Simulation summary

According to PBE, Na$_2$Se [P6$_3$/mmc] (on the lattice of Na2S) has a compression modulus of 40 GPa.

According to PBEsol, TiAlN$_2$ [P4/mmm] has a compression modulus of 274 GPa.

At the PBE level, ZrC [Fm-3m] (on the lattice of TaC) shows a compression modulus of 386 GPa. When unstrained ZrC (cubic, Fm-3m) is measured, the bulk modulus is 223 GPa (293 K, polycrystal average from single-crystal data).

At the PET-MAD-S 1.6 (machine-learned potential) level, HfWO5 [Pc] shows a compression modulus of 96 GPa.

According to PBEsol, Co$_4$Mn$_3$Al [Im$\bar{3}$m] has a compression modulus of 222 GPa.

According to PBEsol, wurtzite InSb [P6$_3$mc] has a compression modulus of 43 GPa. In experiments on InSb (zincblende, F-43m), the bulk modulus is 47.4 GPa.

According to MACE-MPA-0 (machine-learned potential), ScInO$_3$ [Cc] has a compression modulus of 151 GPa.

At the PET-OMat-S (machine-learned potential) level, PdSnSb$_2$ [R3m] shows a compression modulus of 50 GPa.

According to PBE, anti-Ruddlesden-Popper Sr$_4$Sb$_2$O [I4/mmm] has a compression modulus of 41 GPa.

According to PBEsol, LaB6 [Pm-3m] (on the lattice of CaB6) has a compression modulus of 183 GPa. Measurements on unstrained LaB6 (Pm-3m) find a bulk modulus of 163.2 GPa (single crystal, 300 K, derived from measured elastic constants, sound velocity).

According to PET-MAD-S 1.6 (machine-learned potential), SnGe2TiO8 [Cmm2] has a compression modulus of 225 GPa.

According to MACE-MPA-0 (machine-learned potential), w-BN has a compression modulus of 401 GPa. In experiments on it, the bulk modulus is 375 GPa (synchrotron powder diffraction in a diamond anvil cell to 66 GPa).

According to PET-OMat-S (machine-learned potential), ordered Ta$_{0.5}$Nb$_{0.5}$Ru$_3$ [P4/mmm] has a compression modulus of 253 GPa.

At the MACE-MPA-0 (machine-learned potential) level, GdTiO$_2$S [P4/mmm] shows a compression modulus of 132 GPa.

At the PET-MAD-S 1.6 (machine-learned potential) level, CsW$_2$N$_6$ [Fd$\bar{3}$m] shows a compression modulus of 96 GPa.

According to r²SCAN, LiPd2Si [Fm-3m] has a compression modulus of 152 GPa.

According to LDA, Na$_2$CdGe [F$\bar{4}$3m] has a compression modulus of 39 GPa.

According to PET-OMat-S+D3(BJ) (machine-learned potential), GaB$_3$N$_2$P$_2$ [Imm2] has a compression modulus of 56 GPa.

According to PBEsol, MnIrAl2 [P4/mmm] has a compression modulus of 204 GPa.

At the LDA level, RuNi2Ge6 [P-3m1] shows a compression modulus of 135 GPa.

According to PET-OMAD-S (machine-learned potential), TlI-type TlCl has a compression modulus of 19 GPa. As measured, TlCl (Pm-3m) has a bulk modulus of 23.6 GPa.

According to MACE-MPA-0 (machine-learned potential), HfTi$_2$C$_3$ [P$\bar{3}$m1] has a compression modulus of 253 GPa.

According to PET-OMat-S (machine-learned potential), YSc$_2$GaN$_4$ [I4/mmm] has a compression modulus of 176 GPa.

According to PET-OMat-S (machine-learned potential), Mn$_2$GeMoO$_7$ [Cm] has a compression modulus of 96 GPa.